DFT results

Zirconium incorporated on the vanadium sublattice in Cu1 Mg1 O4 V1 (space group Cmcm) (1/4 substitution) was studied in DFT-HSE06, where its theoretical widest band gap in the vicinity of the Fermi level equals 1.480 eV, its theoretical HOMO-LUMO energy gap ΔEHL equals 0.000 eV, its total spin magnetic moment of the cell equals 1 Bohr magnetons and its highest spin moment of any atom equals 0.396 Bohr magnetons.
a (0001)-oriented Mg3 Zr4 surface (space group P63/m) (t_film = 5.0 Å) was studied in rev-vdW-DF2, where its N(E) within ~0.2 eV of EF equals 1.216 states/eV per atom.
Within DFT-HSE06, the (010) surface of Pb3SnSe4 (space group C2/m) (8.6 Å film) is found to have a theoretical minimum direct energy gap of 1.542 eV.
Ge substituting for Sb in NaBeSb (space group P63/mmc) (1 in 8) was studied in DFT-HSE06 (remark: doubtful), where its total spin magnetic moment of the cell equals 0.000 Bohr magnetons and its highest spin moment of any atom equals 0.000 Bohr magnetons.
Co1 Ni2 Ta1 (space group I-4m2) was studied in DFT (LDA), where its N(E) within ~0.2 eV of EF equals 0.940 states/eV per atom and its average Fermi velocity equals 2.122 10⁵ m/s.
Ag1 Co2 Cu2 (space group R-3m) was studied in DFT-PBEsol, where its N(E) within ~0.4 eV of EF equals 0.633 states/eV per atom, its electron spin polarization in an energy window around EF equals -50.68 % and its highest spin moment of any atom equals 1.672 Bohr magnetons.
Within DFT-PBEsol, a neutral cadmium vacancy defect in CdGa2O4 (cadmium gallate) (space group P-42m) (28-atom host supercell) is found to have a total spin magnetic moment of the cell of 2 Bohr magnetons and a highest spin moment of any atom of 0.407 Bohr magnetons.
In2Ga2BAs5 (space group R3m) was studied in DFT-HSE06, where its theoretical Eg equals 0.00 eV.
Within DFT-HSE06, a (110)-oriented Mn1 Mo1 Nb1 Ta1 surface (space group F-43m) (t_film = 8.8 Å) is found to have a theoretical Eg of 0.00 eV.
Zinc incorporated on the molybdenum sublattice (site 1 of 2) in MoN (molybdenum mononitride) (space group P63/mmc) (25% Zn-doped) was studied in rSCAN, where its N(E) within ~0.4 eV of EF equals 0.254 states/eV per atom.
Within DFT-r2SCAN, a (001)-oriented Hf2 Ta3 surface (space group C2/m) (t_film = 5.8 Å) is found to have a N(E) within ~0.2 eV of EF of 1.194 states/eV per atom.
Ag2 Au1 Pd4 (space group C2) was studied in PET-OMAD-S (machine-learned potential), where its volume per atom equals 15.4 A^3/atom.
Within DFT-PBEsol, O8 Ti2 V1 W1 (space group Cmmm) (remark: not the ground state) is found to have a volume per atom of 10.5 A^3/atom.
Cs2 K1 Rb1 Se5 Te1 (space group Cm) was studied in DFT (LDA) (remark: doubtful: it includes the strain energy of another functional's geometry), where its ΔH_mix relative to Cs2KRbTe6 (Cm) and Cs2KRbSe6 (Cm) equals -31.78 meV atom⁻¹.
a (110)-oriented inverse Heusler Fe2CoSi surface (space group F-43m) (t_film = 3.9 Å) was studied in DFT-r2SCAN, where its workfunction equals 4.71 eV.
Ga2 Zr1 (space group Cmmm) was studied in PET-OMat-S (machine-learned potential), where its volume per atom equals 18.1 A^3/atom. As measured, Ga2 Zr1 (Cmmm) has a volume of 17.69 Å³/atom (diffraction).
The (100) surface of YNi4Sb2 (space group P42/mnm) (11.1 Å film) was studied in DFT-r2SCAN, where its theoretical Eg equals 0.00 eV.
a (11-20)-oriented In4 P4 S1 Zn1 surface (space group R3m) (t_film = 6.2 Å) was studied in WC, where its VBM depth below vacuum equals 5.25 eV.
Within DFT-PBEsol, Al1 Ga4 In3 Mn4 (space group Imm2) (remark: not the ground state) is found to have a D_calc of 7.009 g/cm^3, an average nearest-neighbor distance of 2.536 Å, a unit cell dimension a of 5.416 Å, a b of 8.621 Å, a cell length c of 8.830 Å and an average distance between Al and its 10 nearest neighbours of 2.755 Å.
Zirconium incorporated on the vanadium sublattice in Nb7 V1 (space group I4/mmm) (1/4 substitution) was studied in MACE-MPA-0 (machine-learned potential), where its ΔE_sub equals 0.17 eV.
Within DFT-r2SCAN, a (100)-oriented film of Au2 Ca1 In2 (approximately 9 Å thick, indexed in the ordered unit cell, with Si on the outermost In sites) is found to have a N(E) within ~0.2 eV of EF of 0.432 states/eV per atom.
GaB4AsP3Sb (space group P1) was studied in PET-OMAD-S (machine-learned potential), where its bulk modulus K equals 127 GPa.
A (0001)-oriented film of Ba1 Pb3 (around 14 Å in thickness) was studied in DFT-HSE06, where its workfunction equals 3.13 eV.
YPd3Al2 (space group P63/mmc) was studied in mBEEF, where its N(E) within ~0.4 eV of EF equals 0.395 states/eV per atom.
Ge1 Mn1 Si1 (space group Fmm2) was studied in DFT-r2SCAN, where its N(E) within ~0.4 eV of EF equals 0.265 states/eV per atom, its electron spin polarization in an energy window around EF equals 53.44 %, its highest spin moment of any atom equals 1.234 Bohr magnetons, its orbital magnetic moment of the most magnetic element equals 0.004 Bohr magnetons and its ΔH_mix relative to MnSi2 (I4/mmm) and MnGe2 (I4/mmm) equals 78.76 meV atom⁻¹.
PdSi2 (space group Pnnm) was studied in DFT-PBEsol (remark: doubtful: the k-mesh, or the interpolation on it, may be too coarse), where its N(E) within ~0.4 eV of EF equals 0.319 states/eV per atom.
Li3 Ni4 Sc8 Zn1 (space group I4/mmm) was studied in DFT-PBEsol, where its volume per atom equals 17.4 A^3/atom.
Within DFT-PBEsol, indium incorporated on the cadmium sublattice (site 1 of 5) in Cd5 Se6 Zn1 (space group P1) (1/10 substitution) is found to have a ΔE_sub of 0.82 eV.
Within DFT-r2SCAN, a neutral phosphorus vacancy defect in P1 S4 Sc4 (space group I4/m) (36-atom host supercell, chemical potentials taken from the elemental phases) is found to have an energy of formation of 3.13 eV.
Cobalt incorporated on the manganese sublattice in L12 Mn3Ge (space group Pm-3m) (1/24 substitution) was studied in DFT-PBEsol, where its N(E) within ~0.4 eV of EF equals 1.146 states/eV per atom, its electron spin polarization in an energy window around EF equals 40.46 %, its total spin magnetic moment of the cell equals 41.48 Bohr magnetons and its highest spin moment of any atom equals 1.897 Bohr magnetons.
Mo substituting for Fe in B2 CoFe (space group Pm-3m) (1 in 16) was studied in DFT-r2SCAN, where its ΔE_sub equals 1.37 eV.
Within DFT-HSE06, Hf2 Ru1 Ta1 (space group P4/mmm) is found to have a N(E) within ~0.4 eV of EF of 0.687 states/eV per atom.